First-principles data

At the PET-MAD-S 1.6 (machine-learned potential) level, Al3AsIn3P3Sb2 (Aem2, orthorhombic) shows an E_form of -0.40 eV per atom.
According to RPBE, B2InN3 (Cm, monoclinic) has a mean atomic volume of 11.3 Å^3/atom.
According to DFT (r2SCAN), a two-dimensional structure of MoS2Se2W (uniaxially strained by +0.8% along a shortest lattice vector) (remark: without LO-TO splitting) has a top zone-centre optical mode of 406 1/cm.
According to SevenNet-0 (machine-learned potential), CuScSi (P-62m, hexagonal) has a mean atomic volume of 15.6 Å^3/atom.
At the DFT-PBEsol level, AlPTe4 (I222, orthorhombic) shows a theoretical energy band gap of 0.00 eV.
At the LAK level, AsFe2Li2P (P4mm, tetragonal) (↑↓↑↓ spin stacking of (100) planes) shows a net magnetic moment μ of 0.00 μB/atom.
According to DFT-PBE, N2TaV (P-6m2, hexagonal) has an E_form of -1.12 eV per atom.
According to DFT-PBE, N2Ta3W (Imm2, orthorhombic) has a DOS near EF (about ±0.2 eV) of 0.404 states/eV per atom.
According to PET-OMat-S (machine-learned potential), In2N5Sc2Y (R3m, rhombohedral) has an E_form of -1.01 eV per atom.
According to DFT-PBE, Hf2CoGeSi3 (Cmcm) has a maximum local spin moment of 0.000 μB.
At the GLLB-SC level, Cd2S3SeZn2 (P3m1, trigonal) shows an average electron effective mass of 0.16 m0.
According to DFT-PBEsol, CsCl-type cesium bromide has a bulk modulus B0 of 16 GPa. Experiment gives it a bulk modulus of 15.8 GPa (295 K, average of room-temperature measurements in Landolt-Börnstein).